Benchmark for YPtSb (F-43m)

Volume. Calculations give 23.36 Å³/atom with vdW-DF-cx, 23.58 Å³/atom with r2SCAN+D4, 23.3 Å³/atom with PBE+D3, 24.23 Å³/atom with SevenNet-l3i5 (machine-learned potential), 24.67 Å³/atom with B3LYP, 24.16 Å³/atom with DFT (PBE), 23.19 Å³/atom with DFT (PBEsol), 22.63 Å³/atom with DFT-LDA, 23.57 Å³/atom with HSE06 hybrid DFT, 25.51 Å³/atom with BLYP, 23.79 Å³/atom with r2SCAN meta-GGA, 23.56 Å³/atom with PBE0, 24.55 Å³/atom with BEEF-vdW and 23.38 Å³/atom with SevenNet-l3i5+D3(BJ) (machine-learned potential). In the lab it is 23.05 Å³/atom (diffraction).

Longitudinal speed of sound. Calculations give 4.385 km/s with DFT-LDA, 4.25 km/s with PET-OMAD-S (machine-learned potential), 4.329 km/s with DFT (PBEsol), 4.019 km/s with SevenNet-l3i5 (machine-learned potential), 4.345 km/s with r2SCAN meta-GGA, 4.102 km/s with SevenNet-l3i5+D3(BJ) (machine-learned potential), 4.39 km/s with r2SCAN+rVV10 and 4.131 km/s with DFT (PBE). In the lab it is 4.409 km/s (polycrystal, 92.4% dense, ultrasonic pulse echo).

Hole mobility at 300 K. Calculations give 1850 cm²/(V s) with PBEsol on HSE06 bands+SOC. Experiment gives 164 cm²/(V s) (polycrystal, 92.4% dense, 1.8e+19 carriers per cm³, 300 K, Hall mobility, van der Pauw Hall effect) and 300 cm²/(V s) (350 K, Hall mobility, Hall effect).

Debye temperature. Calculations give 239.6 K with SevenNet-l3i5+D3(BJ) (machine-learned potential), 273.1 K with DFT (PBEsol), 258.3 K with DFT (PBE), 273 K with r2SCAN meta-GGA, 232.2 K with SevenNet-l3i5 (machine-learned potential), 276.8 K with r2SCAN+rVV10, 277.7 K with DFT-LDA and 271 K with PET-OMAD-S (machine-learned potential). Experiment gives 283 K (polycrystal, 92.4% dense, from elastic constants, from ultrasonic pulse-echo speeds of sound).

Transverse speed of sound. Calculations give 2.365 km/s with r2SCAN meta-GGA, 2.012 km/s with SevenNet-l3i5 (machine-learned potential), 2.388 km/s with r2SCAN+rVV10, 2.344 km/s with DFT (PBEsol), 2.052 km/s with SevenNet-l3i5+D3(BJ) (machine-learned potential), 2.362 km/s with DFT-LDA, 2.249 km/s with DFT (PBE) and 2.329 km/s with PET-OMAD-S (machine-learned potential). Measurements give 2.512 km/s (polycrystal, 92.4% dense, ultrasonic pulse echo).

Lattice constant a. Calculations give 6.681 Å with rVV10, 6.563 Å with PBE0, 6.509 Å with HSEsol, 6.545 Å with vdW-DF-cx, 6.549 Å with r2SCAN0, 6.558 Å with HSE06 hybrid DFT, 6.582 Å with rev-vdW-DF2, 6.548 Å with MS2, 6.529 Å with DFT (PBEsol), 6.48 Å with DFT-LDA, 6.585 Å with r2SCAN meta-GGA, 6.666 Å with LAK, 6.539 Å with SCAN and 6.618 Å with DFT (PBE). Measurements give 6.538 Å (polycrystal, powder X-ray diffraction at room temperature) and 6.532 Å (powder).